With GW (G₀W₀@LDA), we obtain for rutile-type CaBr2 a calculated E_gap of 6.74 eV. Calculations on RbInAsH (P63mc, No. 186) with optB88-vdW yield a calculated E_gap of 0.69 eV. With TM, we obtain for Bi2VSbO8 (I-4, No. 82) (1/1 superlattice) a calculated E_gap of 2.34 eV. Calculations on W2SiGe3 (Amm2, No. 38) with r2SCAN-L yield a calculated E_gap of 0.00 eV. Calculations on a two-dimensional crystal of CoSe (cobalt selenide) (2L, θ = 180°, Se atop Se) with optB86b-vdW yield a calculated E_gap of 0.00 eV. With r2SCAN meta-GGA, we obtain for intermetallic Ag5Pd5Sn2 (Pmmm, No. 47) (1/1 superlattice) a calculated E_gap of 0.00 eV. With HSE06 hybrid DFT, we obtain for K2InCuCl6 (potassium indium copper chloride) (Fm-3m, No. 225) a calculated E_gap of 1.22 eV. Calculations on zircon-type ScPO4 (I41/amd) with HSE06 hybrid DFT yield a calculated E_gap of 6.69 eV. In experiments on it, the optical gap is 7.0 eV (single crystal, excitonic).